DFT results

V2MoCu in Fm-3m, no. 225 by PET-OMat-S (machine-learned potential) -> volume per atom 14 Å3/atom
Mg3ZnO in Pm-3m, no. 221 by DFT (r2SCAN) (remark: without LO-TO splitting) -> ω_max(Γ) 401 cm⁻¹
FePb2 in P4_2/mnm, no. 136 by DFT (LDA) (remark: not the ground state) -> total magnetic moment per atom 0.6 μ_B/atom
SrNa2SiS3Se in P1, on the lattice of SrAg2SiS3Se by DFT (PBEsol) -> calculated Eg 2.4 eV
La2AuZnSi2 in P-6m2, no. 187 by PET-OMAD-S (machine-learned potential) -> elastic constant C44 48.37 GPa, isotropic Poisson ratio (VRH) 0.280, isotropic aggregate VP 4.375 km s⁻¹, transverse wave speed cT in a polycrystalline solid 2.420 km s⁻¹, Debye temperature (elastic) 285.8 K
GeSi5 in Cmc2_1, no. 36 by DFT (PBEsol) (remark: without LO-TO splitting) -> ω_max(Γ) 518 cm⁻¹
ordered Sn0.25Ge0.75O in P1, no. 1 by r2SCAN+rVV10 -> lowest optical phonon frequency at Γ (imaginary shown as negative) 96.90 cm⁻¹
CaSnP2 in I-42d, no. 122 by DFT (PBEsol) -> ΔHf -0.5 eV/atom
NaTlS2 in R3m by DFT (r2SCAN) -> average κL at 300 K 1.351 W m⁻¹ K⁻¹, κL (⊥ c, 300 K) 1.501 W m⁻¹ K⁻¹, κph ∥ c at 300 K 1.050 W m⁻¹ K⁻¹, orientation-averaged phonon thermal conductivity at 300 K for isotopically pure material 1.351 W m⁻¹ K⁻¹
Sn2AuI7 in P-1, no. 2 by DFT (r2SCAN) -> maximum zone-centre phonon frequency ω_max of the modelled cell 185.5 cm⁻¹
V3S2 in I4/mmm, at 6 GPa by rVV10 -> lowest optical phonon frequency at Γ (imaginary shown as negative) 96.54 cm⁻¹
tetragonal YC2 in I4/mmm, no. 139 by SOGGA -> volume per atom 13 Å3/atom [measured: volume 13.95 Å³/atom (diffraction)]
Mo8CuAg in P-1, no. 2 by vdW-DF2 -> DOS within ~0.4 eV of EF 0.917 states/eV per atom
NaLiPdF6 in P312, no. 149 by hybrid DFT (HSE06) -> calculated Eg 4.5 eV
NaSc2BiO6 in R3, no. 146 by DFT (PBEsol) (remark: without LO-TO splitting) -> ω_max(Γ) 647 cm⁻¹
HfSi2GeO8 in Cmm2, no. 35 by DFT (LDA) -> hole eff. mass (directional harmonic avg.) 1.682 m_e